First-principles data

- monoclinic NiRuGeSi (P2₁), -1% [010] uniaxial strain: PBEsol longest Si bond length in the first coordination shell 2.987 Å, ⟨ε_⊥⟩ 0.377 %
- trigonal ZnMgO₂ (P3m1), P = 15 GPa: GW (G0W0@PBE) computed direct band gap 3.878 eV; vs lab value: ZnMgO2 (alloy, P63mc): band gap 4.5 eV (film)
- trigonal Te (P3121): PBE+D4 lowest zone-center optical phonon frequency (negative if imaginary) 80.98 1/cm
- orthorhombic GeMoN₂F₄ (Amm2): GLLB-SC (remark: doubtful) harmonic average of the effective mass of holes over crystal directions 3.671 m_e
- rhombohedral TiZr₆N₇ (R3̄m): LDA density of states within about 0.4 eV of the Fermi energy 0.336 states/eV per atom
- orthorhombic Zr₂TiO₆ (Immm), P = 3 GPa: PBE average volume per atom 10.5 Å3/atom
- rhombohedral AlGaIn₂O₆ (R3): PBEsol harmonic average of the effective mass of holes over crystal directions 1.869 m_e
- Cu3Au-type Pt₃Ti, -1.2% (001) biaxial strain: MACE-MPA-0 (machine-learned potential) lowest zone-center optical phonon frequency (negative if imaginary) 115.3 1/cm